With HSE, we obtain for MoZnAl2 (I4/mmm) a K_HSE06 of 152 GPa, a modulus of rigidity from HSE06 of 115 GPa and a Young's modulus calculated with HSE06 of 276 GPa.
With HSE, we obtain for Ti2CrO5 (No. 2) a K_HSE06 of 209 GPa, a modulus of rigidity from HSE06 of 97 GPa and a Young's modulus calculated with HSE06 of 252 GPa.
Calculations on V5B6 (No. 65) with HSE yield a K_HSE06 of 309 GPa, a modulus of rigidity from HSE06 of 260 GPa and a Young's modulus calculated with HSE06 of 610 GPa.
With HSE, we obtain for TiZn2ON2 (No. 36) a K_HSE06 of 120.9 GPa, a modulus of rigidity from HSE06 of 52 GPa and a Young's modulus calculated with HSE06 of 137 GPa.
With HSE, we obtain for AgTiF6 (P-1) (remark: relaxed again to a b axis 12% longer than its try's) a K_HSE06 of 11 GPa, a modulus of rigidity from HSE06 of 13 GPa and a Young's modulus calculated with HSE06 of 27 GPa.
Calculations on ScAlO3 perovskite (Pnma) with HSE yield a K_HSE06 of 229 GPa, a modulus of rigidity from HSE06 of 131 GPa and a Young's modulus calculated with HSE06 of 330 GPa. When it is measured, the bulk modulus is 218 GPa (isothermal equation of state from diffraction to 5.2 GPa) and the shear modulus is 140 GPa (perovskite, isotropic aggregate).
Calculations on Ag2Ga2Te3Se (C2) with HSE06+D3 yield a K_HSE06 of 55 GPa, a modulus of rigidity from HSE06 of 18 GPa, a Young's modulus calculated with HSE06 of 48 GPa, a Debye sound velocity vD of 1.917 km/s and a minimum shear modulus of 10.2 GPa.
With HSE, we obtain for HfNi2Sb (No. 194) a K_HSE06 of 165.4 GPa, a modulus of rigidity from HSE06 of 73 GPa and a Young's modulus calculated with HSE06 of 190 GPa.
With HSE, we obtain for vanadium monoxide (VO) (No. 59) a K_HSE06 of 181 GPa, a modulus of rigidity from HSE06 of 104.2 GPa and a Young's modulus calculated with HSE06 of 262 GPa.
With HSE, we obtain for Bi2Sr5O2 (No. 123) a K_HSE06 of 45.1 GPa, a modulus of rigidity from HSE06 of 26 GPa and a Young's modulus calculated with HSE06 of 66 GPa.
With HSE, we obtain for nickel ultraphosphate (NiP4O11) (No. 14) a K_HSE06 of 34 GPa, a modulus of rigidity from HSE06 of 31 GPa and a Young's modulus calculated with HSE06 of 71 GPa.
With HSE, we obtain for ordered ZnSe0.875S0.125 (No. 216) a K_HSE06 of 64 GPa, a modulus of rigidity from HSE06 of 30 GPa and a Young's modulus calculated with HSE06 of 77 GPa.